DFT results

Q: What does a hybrid's calculation of manganese's light (HSE06 ΔSCF on r2SCAN+U's structure, scaled to measurement) give for Rb$_3$Ca$_2$F$_7$ [I4/mmm]?
A: The photon energy of Mn(II) emission is 2.18 eV.

Task: estimate the a hybrid's calculation of manganese's light (HSE06 ΔSCF on r2SCAN+U's structure, scaled to measurement) result for x-Ca$_2$SiO$_4$ [P2$_1$/c].
Answer: photon energy of Mn(II) emission 2.065 eV

Task: estimate the a hybrid's calculation of manganese's light (HSE06 ΔSCF on r2SCAN+U's structure, scaled to measurement) result for Pb3ZnNb2O9 [Cm].
Answer: photon energy of Mn(II) emission 1.794 eV

Task: estimate the a hybrid's calculation of manganese's light (HSE06 ΔSCF on r2SCAN+U's structure, scaled to measurement) result for Ca$_2$SnO$_4$ [Pbca].
Answer: photon energy of Mn(II) emission 2.133 eV

Q: What does a hybrid's calculation of manganese's light (HSE06 ΔSCF on r2SCAN+U's structure, scaled to measurement) give for SrZnB2O5 [C2] (remark: relaxed in a mixed state, so perhaps too high)?
A: The photon energy of Mn(II) emission is 1.467 eV.

Task: estimate the a hybrid's calculation of manganese's light (HSE06 ΔSCF on r2SCAN+U's structure, scaled to measurement) result for Ca$_3$SiO$_5$ [P6$_3$mc].
Answer: photon energy of Mn(II) emission 1.746 eV

Q: What does a hybrid's calculation of manganese's light (HSE06 ΔSCF on r2SCAN+U's structure, scaled to measurement) give for MgP4O6Cl10 [P-1]?
A: The photon energy of Mn(II) emission is 2.008 eV.

Task: estimate the a hybrid's calculation of manganese's light (HSE06 ΔSCF on r2SCAN+U's structure, scaled to measurement) result for Zn$_2$TaN$_3$ [Cmc2$_1$].
Answer: photon energy of Mn(II) emission 1.376 eV

Task: estimate the a hybrid's calculation of manganese's light (HSE06 ΔSCF on r2SCAN+U's structure, scaled to measurement) result for ordered Mg$_{0.8}$Zn$_{0.2}$O [C2/m].
Answer: photon energy of Mn(II) emission 1.642 eV

Task: estimate the a hybrid's calculation of manganese's light (HSE06 ΔSCF on r2SCAN+U's structure, scaled to measurement) result for TlZnAsO$_4$ [P2$_1$].
Answer: photon energy of Mn(II) emission 2.231 eV

Q: What does a hybrid's calculation of manganese's light (HSE06 ΔSCF on r2SCAN+U's structure, scaled to measurement) give for La$_2$ZnSnO$_6$ [P2$_1$/c]?
A: The photon energy of Mn(II) emission is 1.776 eV.

Task: estimate the a hybrid's calculation of manganese's light (HSE06 ΔSCF on r2SCAN+U's structure, scaled to measurement) result for Ag2MgSiS4 [Pc].
Answer: photon energy of Mn(II) emission 2.068 eV

Q: What does a hybrid's calculation of manganese's light (HSE06 ΔSCF on r2SCAN+U's structure, scaled to measurement) give for ordered Sr$_{0.8}$Ca$_{0.2}$O [R-3m]?
A: The photon energy of Mn(II) emission is 2.128 eV.

Q: What does a hybrid's calculation of manganese's light (HSE06 ΔSCF on r2SCAN+U's structure, scaled to measurement) give for brucite Mg(OH)2 [P-3m1]?
A: The photon energy of Mn(II) emission is 1.526 eV.

Q: What does a hybrid's calculation of manganese's light (HSE06 ΔSCF on r2SCAN+U's structure, scaled to measurement) give for Rb$_4$Ca$_3$F$_{10}$ [I4/mmm]?
A: The photon energy of Mn(II) emission is 2.238 eV.

Task: estimate the a hybrid's calculation of manganese's light (HSE06 ΔSCF on r2SCAN+U's structure, scaled to measurement) result for MgZnSeS [P3m1].
Answer: photon energy of Mn(II) emission 2.219 eV